First-principles data

[OFR2] ZrNb3C4 [Pm-3m]: V/N = 11.6 A^3/atom
[r2SCAN] LaPtTe [P-6m2, No. 187]: V/N = 25.5 A^3/atom
[GFN1-xTB (tight binding)] Si2GeSn [Fmm2, No. 42], at 1 GPa: V/N = 25.6 A^3/atom
[PBEsol] Ba2Ga2Al2Se7S [Cm]: V/N = 27.6 A^3/atom
[r2SCAN+rVV10] NaCl [Cmcm]: V/N = 22.0 A^3/atom [experiment: NaCl (Fm-3m): volume 21.99 Å³/atom (293 K, diffraction)]
[PBEsol] Ba4N2HI [R-3m, No. 166], +2.25% uniaxial strain along [0001]: V/N = 27.0 A^3/atom
[PET-OMAD-S (machine-learned potential)] InAl2P3 [Immm, No. 71]: V/N = 17.4 A^3/atom
[r2SCAN] wurtzite SiGe, at 1.5 GPa: V/N = 20.9 A^3/atom